With r²SCAN+rVV10, we obtain for S6 Ta2 Zr1 (C2/m, no. 12) a crystallographic density Dx of 5.84 g/cm³, a signed distance to the hull of all other phases (positive above) of 41 meV per atom, a cohesive energy Ec of 5.93 eV atom⁻¹ and a density of states at the Fermi level of 0.46 per eV per atom.

Calculations on Be1 P1 (Pbca, no. 61) with r²SCANh yield a magnetization M of 0.00 Bohr magnetons per atom.

With r²SCAN+rVV10, we obtain for F2 O1 S1 (Pmn2_1, no. 31) a volume per atom of 16.1 Å³/atom.

With HSEsol, we obtain for Al3 In1 N4 (Pmn2_1, no. 31) a volume per atom of 11.3 Å³/atom.

With vdW-DF-cx, we obtain for Pt1 S2 (P2/m, no. 10) a formation energy per atom of -0.23 eV atom⁻¹. When Pt1 S2 (P-3m1) is measured, the formation enthalpy is -26 kcal/mol, or -0.376 eV/atom (298 K).

Calculations on Be1 Co1 Cr4 O8 (F-43m, no. 216) with r²SCAN+U yield a formation energy per atom of -2.30 eV atom⁻¹.

Calculations on Sb4 Te10 W3 Zr3 (R3m, no. 160) (carriers: electrons) with HSE06 hybrid DFT yield an effective mass m* of electrons along the axis of smallest mass from the HSE06 hybrid functional of 0.65 m₀, a HSE06 conduction-band effective mass in the heavy-mass direction of 0.71 m₀, an assured HSE06 electron DOS effective mass of 0.85 m₀, an electron complexity factor (HSE06) of 3.3, an assured Fermi surface complexity factor for electrons from HSE06 of 1.7 and a min[E_CB2(k) − E_CB1(k)] for k near the CBM (HSE06) of 0.08 eV.

With r2SCAN meta-GGA, we obtain for Ga2 Ge1 N4 Zn1 (I-4, no. 82) (temperature: 300) a lattice contribution to the c-axis thermal conductivity at 300 K from Boltzmann transport theory at the r2SCAN level of 85.70 W m-1 K-1.

Calculations on Ca1 Mg2 N2 (P-3m1, no. 164) (start: r²SCAN) with G₀W₀@r²SCAN yield a smallest direct energy gap from single-shot GW with r²SCAN orbitals and eigenvalues of 3.79 eV and a difference between the direct and fundamental band gaps (G0W0 from r2SCAN) of 0.00 eV. When it is measured, the band gap is 3.25 eV (powder, optical reflectance).

With r2SCAN meta-GGA, we obtain for Ag3 Na1 S8 Sc4 (R-3m, no. 166) a crystallographic density Dx of 4.17 g/cm³, a signed distance to the hull of all other phases (positive above) of 26 meV per atom and a cohesive energy Ec of 4.64 eV atom⁻¹.

Calculations on Ba1 Cu4 Pr3 (R-3m, no. 166) with r²SCAN+rVV10 yield a B0 of 33 GPa.

With r²SCAN+rVV10, for the best-conducting or the mean polarisation, we obtain for Cu1 Mg2 Se6 (P2_1/c, no. 14) an energy of the lowest-lying plasmon mode for the most conducting or the mean polarization of 1.07 eV.

With HSE06 hybrid DFT, we obtain for As3 Ga1 O12 Sn1 Tl2 (P2_13, no. 198) a calculated band gap Eg of 4.12 eV.

With r²SCAN+U, we obtain for Th2S3-type Ti2O3 (Pnma) a maximum local magnetic moment of 0.52 μB and a magnetization of 0.00 T.

Calculations on Pa2CBi (R-3m) with r²SCAN, intrinsic part, bands filled at 300 K yield an unconventional spin Hall conductivity (r²SCAN, spin polarisation along the spin flow) of 103 ħ/e S/cm and a r2SCAN SHC of -773 ħ/e S/cm.

With HSE06 hybrid DFT, we obtain for Ca1 Cd1 Hf2 O6 (R3, no. 146) a calculated lowest direct bandgap of 5.40 eV.

With r²SCAN+rVV10, we obtain for Mo2 S4 Se2 Si1 (P-3m1, no. 164) a magnetization M of 0.00 Bohr magnetons per atom.

With r²SCAN+rVV10, we obtain for Mg3 Nb6 O11 (P-3m1, no. 164) a crystallographic density Dx of 5.70 g/cm³, a signed distance to the hull of all other phases (positive above) of -10 meV per atom and a cohesive energy Ec of 6.60 eV atom⁻¹.

Calculations on Cs1 F14 N1 O2 W2 (Pa-3, no. 205) with r²SCAN+rVV10 yield a volume per atom of 15.0 Å³/atom.

Calculations on GdCuO2 (R-3m) with HSE06 hybrid DFT yield a maximum local magnetic moment of 6.88 μB, a magnetization of 0.00 T and an energy advantage of parallel spin alignment over the best alternative arrangement of -3 meV per magnetic atom.

Calculations on In4 Mg1 P4 Te1 (Imm2, no. 44) with r²SCAN+rVV10 yield a volume per atom of 26.9 Å³/atom.

Calculations on B2 O3 (Imm2, no. 44) with a fit to the RPA's screening (on r²SCAN's bands) yield a screening wavenumber of 1.58 Å⁻¹.

Calculations on Bi1 Se6 Ta3 (P6_3/mcm, no. 193) with HSE06 hybrid DFT yield a formation energy per atom of -0.82 eV atom⁻¹.

With HSE06 hybrid DFT, we obtain for O16 Pb2 Te7 (P3, no. 143) a volume per atom of 20.4 Å³/atom.